First-principles data

[r2SCAN+rVV10] KICl2 in P4/mmm: volume = 34 Å3/atom [experiment: KICl2 (P21/c): volume = 33.47 Å³/atom (diffraction)]
[phonons alone in r2SCAN, at 300 K] LaCuZn4 in P-6m2: r2SCAN electron mean free path at 300 K = 6.6 nm
[r²SCAN] OsTcWSc in P4/nmm: line resistivity at 8 nm linewidth and 300 K (square cross-section, r2SCAN) = 29.1 uOhm cm
[r²SCAN] C15 Laves phase Pd2Ba in Fd-3m: line resistivity at 8 nm linewidth and 300 K (square cross-section, r2SCAN) = 103.9 uOhm cm
[r²SCAN] PbCdYb in P63mc: intrinsic resistivity at 300 K = 36 uOhm cm
[HSE06] CdMg3Sr2As4 in P3m1: theoretical energy gap = 1.7 eV
[r²SCAN] Ni2LaSi2 in I4/mmm: ρ_ph(300 K) along the best-conducting direction (r2SCAN) = 19.12 uOhm cm
[r²SCAN] Cs2PoO3 in P63: theoretical minimum direct band gap = 4.16 eV